Simulation summary

| compound | symmetry | case | measured | functional | remark | V/N [Å³ per atom] |
|---|---|---|---|---|---|---|
| ordered MgSe0.75Te0.25 | Cm, monoclinic | +1% uniaxial strain along [010] | - | r2SCAN meta-GGA | - | 28.1 |
| Ta2O5 | Pmmn, orthorhombic | - | Ta2O5 (Pmmm): volume 12.73 Å³/atom (diffraction) | DFT (PBEsol) | - | 13.8 |
| In3GaSbPAs2 | Cm, monoclinic | - | - | DFT (PBEsol) | - | 27.5 |
| InN | - | - | volume 15.39 Å³/atom (diffraction) | OFR2 | - | 15.6 |
| MgTa2O6 | Amm2 | - | MgTa2O6 (P42/mnm): volume 11.38 Å³/atom (diffraction) | DFT (PBEsol) | - | 17.1 |
| RhPt2Zn | C2/m, monoclinic | - | - | MACE-MPA-0 (machine-learned potential) | - | 14.7 |
| GaAl3N4 | P-43m | -1.5% biaxial strain in the (111) plane | - | r2SCAN meta-GGA | - | 10.4 |
| RhRu | Pm-3m, cubic | - | - | MS-PBEl | doubtful | 14.1 |
| Hf2Ge | I4/mcm | +0.5% uniaxial strain along [110] | - | OFR2 | - | 18.8 |
| ordered Al0.25In0.75O | Amm2, orthorhombic | - | - | PBEsol+D3(BJ)-ATM | - | 16.4 |
| Zn5Ge | C2/m, monoclinic | - | - | DFT (PBEsol) | - | 15.0 |
| HfSSe | P3m1, trigonal | -0.8% biaxial strain in the (0001) plane | - | r2SCAN+D3(BJ) | - | 23.5 |